DFT results

SrCa2Ru4Si4 (I4mm) was studied in r2SCAN meta-GGA, where its average volume per atom equals 19.4 Å3/atom.

Within r2SCAN+rVV10, K5GdO4 (Pmmn) is found to have an average volume per atom of 21.9 Å3/atom.

Within r2SCAN meta-GGA, RbAc5P4Te2 (P-3m1) is found to have an average volume per atom of 35.0 Å3/atom.

Within r2SCAN meta-GGA, Ta12HgGa3SnC8 (P3m1) is found to have an average volume per atom of 13.8 Å3/atom.

Ta4O5 (Cmmm) was studied in r2SCAN meta-GGA, where its average volume per atom equals 12.2 Å3/atom.

Lu3As5O12 (R3) was studied in HSE06 hybrid DFT, where its average volume per atom equals 14.3 Å3/atom.

tin niobate (C2/c) was studied in r2SCAN+rVV10, where its average volume per atom equals 12.8 Å3/atom. As measured, SnNb2O6 (C2/c) has a volume of 12.87 Å³/atom (diffraction).

Within r2SCAN meta-GGA, LaGdUO6 (P-3m1) is found to have an average volume per atom of 13.8 Å3/atom.

Within r2SCAN+rVV10, Bi2CdSe4 (Fd-3m) is found to have an average volume per atom of 30.1 Å3/atom.

K3Co2TaN4 (P-1) was studied in DFT (PBEsol), where its average volume per atom equals 19.0 Å3/atom.

Within r2SCANh, ZnAl31As31Po (R3m) is found to have an average volume per atom of 23.0 Å3/atom.

Ti6Sn2O (P-3m1) was studied in r2SCAN meta-GGA, where its average volume per atom equals 16.1 Å3/atom.